HSE06 hybrid DFT gives CsCuZn2Se3 in P2221 a computed bandgap of 2.71 eV.

r2SCAN meta-GGA gives Cu2HgTe2 in P21/c a volumetric mass density of 7.83 g/cm3, an energy relative to competing phases of 41 meV per atom, a cohesive energy of the solid of 2.63 eV/atom and a D(EF) of 0.146 per eV per atom.

r2SCAN meta-GGA gives CrWCl6 in Cm a formation energy of -1.24 eV/atom.

r²SCAN+rVV10 gives TaWO2Cl5 in Immm a volumetric mass density of 4.90 g/cm3, an energy relative to competing phases of 4 meV per atom, a cohesive energy of the solid of 5.05 eV/atom and a D(EF) of 0.13 per eV per atom.

r2SCAN meta-GGA gives LiTaWO6 in P-421m a V/N of 11.3 Å³/atom.

r2SCAN meta-GGA gives ilmenite-type MgSnO3 in R-3 a net magnetization of 0.00 μB per atom.

DFT (PBE) gives Ca4Cu3O7 in Immm a net magnetization of 0.00 μB per atom.

DFT-LDA predicts that Ac2HAsO2 in Cm has a volumetric mass density of 8.24 g/cm3.

HSE06 hybrid DFT predicts that KPaO3 in Fd-3m has a computed smallest direct gap of 4.26 eV.

r2SCAN meta-GGA gives LiBa4AsSe3 in P63/mmc a volumetric mass density of 4.77 g/cm3, an energy relative to competing phases of 2 meV per atom and a cohesive energy of the solid of 4.23 eV/atom.

r2SCAN meta-GGA gives Hf3Pb2C2 in R-3m (spin-paired calculation) a volumetric mass density of 12.38 g/cm3, a cohesive energy of the solid of 6.37 eV/atom and a D(EF) of 0.449 per eV per atom.

HSE06 hybrid DFT predicts that KCu3O4 in P4/mmm has a computed smallest direct gap of 2.95 eV and a volumetric mass density of 4.03 g/cm3.

PBEsol+DMFT at 600 K with a fixed double counting, paramagnetic gives VCo5Pt2 in Amm2 (double counting: fixed, kelvin: 600) an Eg (DMFT, paramagnetic) of 0.0 eV, a DMFT quasiparticle mass enhancement m*/mb of 2.0, a γ_DMFT per f.u. of 89.0 mJ/(mol K²), a largest long-lived local moment of the paramagnet along a single axis from dynamical mean-field theory of 0.9 μB and a largest equal-time local moment along one axis in DMFT of 1.89 μB.

HSE06 (with PBE's spin-orbit coupling added) predicts that TlSe-type TlInS2 (gap: HSE06, wavelength: 589, thickness: 500) has a computed direct–fundamental bandgap difference ΔEg with spin-orbit coupling (SOC) of 0.00 eV.

HSEsol gives CsK2Zn3As3 in P-62m a V/N of 27.4 Å³/atom.

r2SCAN meta-GGA gives Ba2FeOsO6 in R-3m a net magnetization of 0.00 μB per atom.

vdW-DF-cx predicts that MgCl2 in Pnma has a V/N of 22.0 Å³/atom. When MgCl2 (P-3m1) is measured, the volume is 22.68 Å³/atom (diffraction).

r²SCAN+U predicts that LuFe2O4 in R-3m has a V/N of 12.3 Å³/atom. When it is measured, the volume is 12.34 Å³/atom (diffraction).

r²SCAN+rVV10 predicts that WMoO6 in Pmc21 has a V/N of 12.3 Å³/atom.

r²SCAN+rVV10 predicts that CoCN2 in P63/mmc has a formation energy of 0.07 eV/atom.

r²SCAN+rVV10 predicts that Tl2HgO2 in P21/c has a volumetric mass density of 10.25 g/cm3 and a cohesive energy of the solid of 2.83 eV/atom.

r2SCAN meta-GGA predicts that LiTaO2 in P63/mmc has a net magnetization of 0.00 μB per atom.

r²SCAN+rVV10 gives Sn2SeS3 in Pm a computed offset of the lowest direct gap above the band gap Eg in a free-standing single layer of 0.08 eV, an IP of the freestanding monolayer of 6.68 eV, a ΔE_vac across an isolated layer of 0.18 eV, a computed bandgap difference ΔEg (isolated layer minus bulk crystal) of 0.11 eV and an isolated-layer net areal moment density m/A of 0 μB per nm².

HSE06 hybrid DFT gives Te4O11F2 in C2/c a bulk modulus K at the HSE06 level of 101 GPa, a HSE06 shear modulus G of 87 GPa and a Young's modulus calculated with HSE06 of 202 GPa.